Computed values

Compound, Symmetry, Case, lab value, Functional, Result
trigonal InBN₂, P3m1, -, -, DFT-LDA, hole conductivity effective mass (directional harmonic mean) 0.435 m_e
orthorhombic NiFe, Pmmn, +2% isotropic strain within the (001) plane, unstrained NiFe (P4/mmm): volume = 11.49 Å³/atom (diffraction), DFT (PBEsol), volume per atom 11.1 Å³/atom
cubic perovskite NiAgF₃, -, -, -, MACE-MPA-0 (machine-learned potential), Voigt–Reuss–Hill shear modulus 41.83 GPa; isotropic Young's modulus in the Voigt–Reuss–Hill (VRH) scheme 109.8 GPa; elastic constant C11 166.1 GPa; elastic constant C12 62.97 GPa; elastic constant C44 36.35 GPa; Poisson's ratio νH in the Hill approximation 0.312
hexagonal Ge₃C, P-6m2, -, -, PET-OMat-S (machine-learned potential), enthalpy of formation 0.56 eV/atom